Computed values

formula; symmetry; system; theory; remark; result; measured
TaSiC2; P3m1, trigonal; N atom occupying a C lattice site (next to 1 Si and 3 Ta), 1 out of 16; optB88-vdW; -; density of states within about 0.4 eV of the Fermi level 0.274 states/eV per atom; -
(010) PdNiGeSi surface; Pmn2_1, orthorhombic; film thickness 17.2 Å; DFT-r2SCAN; -; density of states within about 0.2 eV of the Fermi level 0.400 states/eV per atom; -
(100) ordered Mg0.5Zn0.5F2 surface; Cmmm, orthorhombic; film thickness 12.9 Å; DFT (LDA); -; electron affinity 4.77 eV; -
(100) Zn6TeS2Se3 surface; C2, monoclinic; film thickness 17.9 Å; RPBE; -; electron affinity 3.64 eV; -
(101) Cu2Al3 surface; I4/mmm, tetragonal; film thickness 8.2 Å; DFT (LDA); doubtful: it includes the strain energy of another functional's geometry; surface energy 1.38 J/m²; -
Pb4SnSe4Te; R3m, rhombohedral; -; vdW-DF2; -; electron effective mass 0.13 electron masses; -
ordered PbS0.5Se0.5; R-3m, rhombohedral; neutral S vacancy defect, 28-site supercell, all Δμ = 0 relative to the elemental phases; PET-OMat-S (machine-learned potential); -; formation energy 2.10 eV; -
(111) vacancy-ordered double perovskite Cs2SnBr6 surface; -; film thickness 18.7 Å; DFT-PBEsol; -; surface energy 0.07 J/m²; -
(110) Ti2AgCu surface; P4mm, tetragonal; film thickness 6.7 Å; DFT-PBEsol; -; work function 4.36 eV; -
PtPdSi2; P2_1/m, monoclinic; Au atom occupying a Pd lattice site, -3% biaxial strain in the (010) plane (indexed on the ordered cell), 1 in 8; DFT-PBEsol; -; density of states within about 0.4 eV of the Fermi level 0.247 states/eV per atom; -
(10-10) wurtzite InP surface; -; film thickness 10.8 Å; DFT-PBE; -; surface energy 0.52 J/m²; InP (F-43m): surface energy 0.86 J/m² (single crystal, (110) face, indentation bend fracture)
PdSbTe; P213; (001) surface, 6.6 Å film; DFT (LDA); -; ionization energy 4.99 eV; -
CaPbZr2O6; Pmm2, orthorhombic; -; LDA+U; -; computed band gap 3.19 eV; -
Al2PAs; R3m; (11-20) surface, 9.9 Å film; DFT-HSE06; -; electron affinity 4.46 eV; -
Ga3AsSb2; P3m1; (11-20) surface, 4.2 Å film; DFT-PBEsol; -; surface energy 0.46 J/m²; -
(001) ordered Sn0.5Ge0.5O2 surface; P-42_1m, tetragonal; film thickness 12.2 Å; PBE+D3(BJ); -; electron affinity 5.75 eV; -
Sn2Si3Ge5; Imm2; P substituting for Ge (next to 4 Si), 10% P; DFT-r2SCAN; -; computed gap between filled and empty levels 0.000 eV; -
(10-10) MnSb surface; P6_3/mmc, hexagonal; film thickness 13.8 Å; DFT-PBEsol; -; "density of states within about 0.2 eV of the Fermi level 0.644 states/eV per atom; spin polarisation near the Fermi level -1.28 %; largest spin moment on one atom 3.246 μB"; -
Ba2ZrPbO6; P4/mmm, tetragonal; -; HSE06@PBE; -; computed band gap 3.41 eV; -
Al2O3; -; (100)-oriented film, roughly 12 Å in thickness, outermost Al sites occupied by In; HSE06@PBE; -; electron affinity 2.95 eV; -
InVO4-V; -; -; SevenNet-0 (machine-learned potential); -; volume 11.6 Å³ per atom; InVO4 (Cmcm): volume 13.53 Å³/atom (diffraction)
ordered CuIn0.5Al1.5; Fmm2, orthorhombic; -; DFT-PBE; -; "lattice constant a 5.037 Å; lattice constant b 8.874 Å; lattice constant c 8.753 Å"; -
Ti6Pt7Al16; Fm-3m, cubic; Cd atom occupying an Al lattice site (12-fold site), 1 out of 16; DFT-PBE; -; density of states within about 0.4 eV of the Fermi level 0.354 states/eV per atom; -
(110) rock salt HfN surface; Fm-3m, cubic; film thickness 9.5 Å; WC; -; work function 2.92 eV; HfN (Fm-3m): work function 3.7 eV
w-BN; P63mc; -; DFT-PBE; -; computed band gap 5.45 eV; BN (hexagonal, P63/mmc): band gap 6.4 eV (approximate)
ordered Ta0.5Nb0.5SeTe; P-6m2, hexagonal; Ga atom occupying a Nb lattice site, 1 out of 4; PBE+D3(BJ); -; substitution energy 3.06 eV; -
LaB4C2; Amm2, orthorhombic; -; PBE+D3(BJ); -; density of states within about 0.4 eV of the Fermi level 0.198 states/eV per atom; -
γ-P3N5; Imm2; (100) surface, 5.2 Å film; LAK; -; electron affinity 4.72 eV; -
Sc2Ti2O7; C2/m; -; LAK; doubtful: it includes the strain energy of another functional's geometry; formation energy -3.63 eV per atom; -
InAlP2; R3m; neutral Al vacancy (site 3 of 4), 48-atom cell; DFT-PBE; doubtful: the moment doesn't fit the electron count, so bands are partly filled on this k-mesh; "net spin moment of the cell 2.311 μB; largest spin moment on one atom 0.276 μB"; -
rock-salt TiN; Fm-3m; (001) surface, 18.9 Å film; DFT (LDA); -; computed band gap 0.00 eV; bulk TiN (rock-salt (B1), Fm-3m): band gap 0 eV (a metal, no gap)
YScTa2O8; P1, triclinic; -; DFT-PBEsol; -; volume 11.5 Å³ per atom; -